Computed values

Calculations on VTaO5 in Pm (same cell size and shape as TaNbO5) with DFT-LDA yield an average V-site bond length (6 nearest neighbors) of 1.963 angstrom.
Calculations on W2NbCN2 in Cm (+1.5% (001) biaxial strain, out-of-plane dimension fixed) with rev-vdW-DF2 yield a mean density of states in a window of roughly ±0.2 eV centred on E_F of 0.319 states/eV per atom, a strain energy per atom of 12.46 meV/atom and an average in-plane normal stress (+ tensile, − compressive) of 12.20 GPa.
Calculations on a 2D form of ScSbSe2Te with WC (remark: doubtful) yield a valence band maximum below the vacuum level of 6.04 eV.
With HSE06@PBE, we obtain for a sheet of GaSbSeTe2 (remark: doubtful) an electron affinity (EA) of 4.84 eV.
Calculations on cesium strontium chloride in P1 with DFT (PBE) yield a formation energy per atom of -2.35 eV per atom.
With DFT (PBEsol), we obtain for AuPd2AgGe2 in P3m1 a ρ of 11.46 g/cm^3, a nearest-neighbor distance averaged over all atoms of 2.608 angstrom, an a-axis length of 4.332 angstrom, a cell length c of 5.914 angstrom and an average Ge-site bond length (14 nearest neighbors) of 2.953 angstrom.
With DFT-LDA, we obtain for Ga2S3 in Imm2 (at 6 GPa) (remark: without LO-TO splitting) a highest phonon wavenumber at q = 0 (without LO–TO splitting) of 418 1/cm. In experiments on Ga2S3 (Cc) at ambient pressure, the highest zone-centre phonon is 407 cm⁻¹ (powder, Raman scattering).
Calculations on K2Ge2Se5 in P21/m (+4.5% shear strain between [001] and [010]) with PET-OMat-S (machine-learned potential) (remark: doubtful) yield a strain energy per atom of 0.607 meV/atom and a shear stress σ_s of 0.142 GPa.
Calculations on Sr2BrI3 in P3m1 with BLYP+D3 yield a wavenumber of the lowest-lying optical phonon at the Brillouin zone centre (negative if imaginary) of 29.60 1/cm.
Calculations on MgZnS2 in Cm (+1.2% biaxial strain in the (001) plane) with DFT (PBEsol) yield a strain energy per atom of 1.813 meV/atom and an average in-plane normal stress (+ tensile, − compressive) of 1.402 GPa.
With WC, we obtain for MoCoSi in Amm2 (+0.5% uniaxial strain along [001]) a mean density of states in a window of roughly ±0.4 eV centred on E_F of 0.681 states/eV per atom.
With PET-MAD-S 1.6 (machine-learned potential), we obtain for Pb7SnS4Se4 in Cmmm (-1% biaxial strain in the (100) plane) a volume of 27.6 Å³/atom.
With PET-OMat-S+D3(BJ) (machine-learned potential), we obtain for Al2PAs in R3m (+2.4% biaxial strain in the (0001) plane, other dimensions held) a strain energy per atom of 14.63 meV/atom and an average in-plane normal stress (+ tensile, − compressive) of 4.299 GPa.
Calculations on InGa3Al2N6 in P3m1 with DFT-LDA yield a computed direct band gap of 1.168 eV.
Calculations on SnNaN in P6_3mc (-3% uniaxial strain parallel to [0001]) with DFT (PBEsol) yield an a-axis length of 3.330 angstrom, a cell length c of 10.56 angstrom, a ρ of 5.100 g/cm^3, a nearest-neighbor distance averaged over all atoms of 2.289 angstrom, a shortest N–X distance (X in the first shell) of 2.198 angstrom and a first-shell N bond distance (max.) of 2.198 angstrom. In the lab, unstrained SnNaN (P63mc) shows a = 3.331, c = 10.892 Å (220 K, diffraction).
Calculations on TiZrHf2O8 in Amm2 with AM05 yield a computed direct band gap of 2.874 eV.